According to DFT (PBE), orthorhombic TiVSi4 (#22) has a density of states within about 0.2 eV of the Fermi energy of 0.334 states/eV per atom.

According to DFT (PBE), orthorhombic Ni3Pd3CoMn (#25) has a lattice parameter a of 3.689 Å, a b-axis length of 3.763 Å, a unit cell dimension c of 7.518 Å, a mass density of 9.693 g/cc and an average nearest-neighbour interatomic distance of 2.586 Å.

According to PBE+D3(BJ), hexagonal Sr2KAsBr2 (#187) has a compression modulus of 27 GPa.

According to HSE06 hybrid DFT, rhombohedral AlIn3P2Sb2 (#160) (under uniaxial strain of +1% in the [11-20] direction) (remark: doubtful: the step to a band edge, which was taken from another method's bands, may not hold here) has a calculated band gap of 0.00 eV.

At the DFT-LDA level, rhombohedral AsSbSe3 (#160) shows a compression modulus of 50 GPa.

At the DFT (PBEsol) level, cubic AlCo (#198) shows a ν_VRH of 0.281, a polycrystalline longitudinal elastic wave velocity vl of 7.036 km/s, a speed of sound (shear waves, polycrystal) of 3.885 km/s and a Debye temperature derived from elastic moduli of 567.1 K. In the lab, AlCo (Pm-3m) shows a Debye temperature of 630 K (calorimetric, adiabatic low-temperature calorimetry).

According to DFT (PBEsol), tetragonal Si2CGe (#115) has a ΔEf of 0.26 eV atom⁻¹.

According to HSE06@PBE, α-NaH2N (Fddd) (+1.5% uniaxial strain along [001]) has a calculated smallest direct gap of 3.301 eV.

According to DFT (PBEsol), MgCdScGa3O8 (R3m) has a calculated band gap of 2.39 eV.

According to PW91, monoclinic V2Ti2Si3Ge (#6) has a density of states within about 0.2 eV of the Fermi energy of 0.704 states/eV per atom.

According to DFT-LDA, Mg4SSe3 (Cm) has a ΔEf of -1.24 eV atom⁻¹.

At the HSE06@PBE level, tetragonal Zr2PbBaO6 (#107) (under uniaxial strain of +1% in the [100] direction) shows a calculated smallest direct gap of 5.231 eV.